{"compound": "MnTe", "space_group": "P63/mmc", "system": "+1.5% biaxial (11-20) strain at constant perpendicular cell length", "method": "LDA", "magnetic moment [μB per atom]": 0.00}
{"compound": "CdI2-type Br2Fe", "system": "-1% strain applied along the [11-20] axis", "method": "LDA", "magnetic moment [μB per atom]": 1.33, "experiment": "unstrained Br2Fe (P-3m1): saturation moment per atom 1.416 μB (in a saturating field, 4.2 K, magnetization above the metamagnetic transition at 3.15 T)"}
{"compound": "C5Ca4Fe3", "space_group": "C2/m", "method": "PBE", "magnetic moment [μB per atom]": 0.36}
{"compound": "Na3Gd3ZnSb4", "space_group": "Cmc21", "method": "PBE+U", "magnetic moment [μB per atom]": 0.67}
{"compound": "Mg2MnO4Zn", "space_group": "P4mm", "method": "PBE", "remark": "not the ground state", "magnetic moment [μB per atom]": 0.61}
{"compound": "antiperovskite AlCMn3", "space_group": "Pm-3m", "system": "keeping the Mn3GaC lattice", "method": "r2SCAN+rVV10", "magnetic moment [μB per atom]": 1.88, "experiment": "unstrained AlCMn3 (Pm-3m): saturation moment per atom 0.756 μB"}
{"compound": "MnPS3", "space_group": "C2/m", "system": "-4.5% uniaxial strain along [100], other dimensions held", "method": "LDA", "magnetic moment [μB per atom]": 0.00}
{"compound": "Cs2Mn3SiF12", "space_group": "R-3m", "method": "PBE+U", "magnetic moment [μB per atom]": 0.28}